## LaB₆ (Pm-3m), at 6 GPa
LDA results
volume per atom: 9.6 A^3/atom
expt.: LaB6 (Pm-3m) at ambient pressure: volume 10.26 Å³/atom (diffraction)